Computed values

| compound | symmetry | case | functional | remark | formation energy [eV per atom] | experimental value |
|---|---|---|---|---|---|---|
| alpha-Si$_3$N$_4$ | - | - | PBE+D3(BJ) | doubtful: it includes the strain energy of another functional's geometry | -1.2 | formation enthalpy -828.9 kJ/mol (α) |
| hexagonal Pt$_2$Si | - | - | DFT-PBE | - | -0.6 | Pt2Si (I4/mmm): formation enthalpy -190 kJ/mol (298.15 K, calorimetry) |
| Hf2Ti4C3N3 | Cm | - | r2SCAN+rVV10 | doubtful: it includes the strain energy of another functional's geometry | -1.6 | - |
| ordered Si$_{0.5}$Ge$_{0.5}$ | R$\bar{3}$m | - | DFT (LDA) | doubtful: it includes the strain energy of another functional's geometry | 0.0 | - |
| Ir$_3$Co$_3$Al$_2$ | P$\bar{6}$m2 | - | MACE-MPA-0 (machine-learned potential) | - | -0.3 | - |
| ordered AlTe$_{0.25}$S$_{0.25}$Se$_{0.5}$ | P3m1 | - | LDA+SOC | - | -0.6 | - |
| ilmenite NaSbO3 | R-3 | - | DFT-r2SCAN | - | -1.9 | - |
| PbSnSe$_2$Te | R3m | 2D slab, 1 layer thick | PET-OMat-S (machine-learned potential) | doubtful: it includes the strain energy of another functional's geometry | -0.3 | - |
| CsScMoWO$_8$ | P3m1 | - | DFT-PBE | - | -2.5 | - |
| ordered Ta$_{0.5}$Nb$_{0.5}$C | P4/mmm | - | DFT-PBEsol | - | -0.7 | - |
| La5Y3O8H8 | P-4m2 | - | r2SCAN+rVV10 | doubtful: it includes the strain energy of another functional's geometry | -2.5 | - |
| PbFCl-type CaHBr | - | - | r2SCAN+D4 | doubtful: it includes the strain energy of another functional's geometry | -1.6 | - |
| NbWS$_2$Se$_2$ | P$\bar{6}$m2 | - | r2SCAN+rVV10 | doubtful: it includes the strain energy of another functional's geometry | -0.9 | - |
| ordered In$_{0.2}$Ga$_{0.4}$Al$_{0.4}$Sb | R3m | - | MACE-MPA-0+D3(BJ) (machine-learned potential) | - | -0.1 | - |
| K$_4$Ag$_2$NbVS$_8$ | F222 | - | DFT-PBE | - | -1.0 | - |
| ordered GaAl$_{0.5}$In$_{0.5}$O$_3$ | R3 | - | AM05 | doubtful: it includes the strain energy of another functional's geometry | -2.0 | - |
| Sn$_4$GeCSi$_{10}$ | Pm | - | DFT-PBEsol | doubtful: it includes the strain energy of another functional's geometry | 0.2 | - |
| Sr$_2$CaGa$_3$Ge$_3$H$_3$ | R3 | - | DFT-PBEsol | - | -0.5 | - |
| Ni$_3$AgIn$_8$ | P422 | - | DFT (LDA) | doubtful: it includes the strain energy of another functional's geometry | 0.0 | - |
| ordered Sb$_2$S$_{0.5}$Se$_{0.5}$Te$_2$ | Cm | - | DFT (LDA) | doubtful: it includes the strain energy of another functional's geometry | -0.1 | - |
| YSc$_2$In$_2$N$_5$ | R3m | - | DFT-PBE | - | -0.9 | - |
| Sc$_4$In$_2$O$_9$ | Cm | - | SevenNet-0 (machine-learned potential) | - | -2.8 | - |
| HfTi$_2$VO$_8$ | Pm | - | DFT-PBEsol | - | -3.0 | - |
| HfSn$_2$SSe$_5$ | Cm | - | PBE+D3(BJ) | - | -0.7 | - |
| TiSnSi$_8$C$_{10}$ | R3m | - | PET-OMat-S+D3(BJ) (machine-learned potential) | - | -0.1 | - |
| IrSbS | Pmn2$_1$ | - | DFT-PBE | doubtful: it includes the strain energy of another functional's geometry | -0.4 | - |
| B$_4$N$_3$P | Cm | - | DFT-PBE | - | -0.6 | - |
| HfTaC2 | R-3m | - | DFT-PBE | - | -0.9 | - |
| Cs2SnCl2I4 | I4/mmm | - | DFT-PBE | - | -1.4 | - |
| Co$_3$Fe$_3$P$_4$ | Pmm2 | - | DFT (LDA) | doubtful: it includes the strain energy of another functional's geometry | -0.6 | - |
| ordered Ba$_{0.5}$Sr$_{0.5}$Hf$_{0.5}$Ti$_{0.5}$O$_3$ | F$\bar{4}$3m | - | DFT-PBEsol | doubtful: it includes the strain energy of another functional's geometry | -3.3 | - |
| Ti$_2$PdZn | P4/mmm | - | rev-vdW-DF2 | doubtful: it includes the strain energy of another functional's geometry | -0.3 | - |